DFT results

RPBE gives Ag1 Ga1 S1 Se1 (No. 1) (ordered P1 structure with 67% unlike-atom pairs) a V/N of 25.6 Å3/atom.
GGA-PBE predicts that B2 Nb1 Ta1 (No. 38) (+0.75% [001]/[100] shear strain) has a density of states N(E) averaged over approximately EF ± 0.2 eV of 0.220 states/eV per atom and a Fermi velocity averaged over the Fermi surface of 6.086 10⁵ m/s.
GGA-PBE predicts that O4 Si1 Zr1 (No. 150) has an orientationally averaged effective hole mass (harmonic average) of 1.581 mₑ.
GGA-PBEsol gives a nanosheet of Mo1 Te4 W1 a calculated band gap Eg of 1.06 eV.
rev-vdW-DF2 predicts that Au3 Ga2 Zn3 (No. 38) (remark: doubtful) has a density of states N(E) averaged over approximately EF ± 0.2 eV of 0.211 states/eV per atom.
r²SCAN predicts that Al1 Ga1 In2 S6 (No. 187) (remark: without LO-TO splitting) has a highest-frequency Γ mode without LO–TO splitting of 445 cm⁻¹.
PET-OMat-S (machine-learned potential) gives Ge3 S1 Se4 Sn2 (No. 8) (under biaxial strain of -0.5% in the (001) plane) a V/N of 25.1 Å3/atom.
GGA-PBE gives a nanosheet of Mo1 S1 Se1 (remark: doubtful) an electron affinity χ of 3.72 eV.
GLLB-SC gives Cu2 Mg1 O4 (No. 88) (at 6 GPa) (remark: doubtful) an orientationally averaged effective hole mass (harmonic average) of 2.880 mₑ.
GGA-PBEsol gives a sheet of CoO2 (+0.8% uniaxial strain in its plane, at right angles to a shortest lattice vector) a calculated band gap Eg of 0.00 eV.
WC gives Ba1 Cl1 Sb1 (No. 9) (under uniaxial strain of +1.5% in the [010] direction) (remark: doubtful: the gap is so narrow that the bands may be crossed or inverted) a calculated minimum direct band gap of 0.335 eV.
DFT-LDA predicts that C5 Hf1 Nb2 Ta2 (No. 44) (under biaxial strain of +3% in the (001) plane) has a calculated band gap Eg of 0.00 eV.
GGA-PBEsol gives Al3 In1 O6 (No. 146) an orientationally averaged effective hole mass (harmonic average) of 2.112 mₑ.
HSE predicts that Cu1 Nb1 O3 (No. 167) (under biaxial strain of -2% in the (0001) plane) has a calculated minimum direct band gap of 1.370 eV. In the lab, unstrained Cu1 Nb1 O3 (C2/m) shows a smallest direct gap of 2.09 eV (powder, diffuse reflectance).
MACE-MPA-0+D3(BJ) (machine-learned potential) predicts that Al1 La2 O6 Sc1 (No. 87) has a V/N of 12.0 Å3/atom.
GGA-PBEsol gives CdHgTe2 (P3m1) (at 4 GPa) a lowest optical phonon frequency at Γ (imaginary shown as negative) of 12.44 cm⁻¹.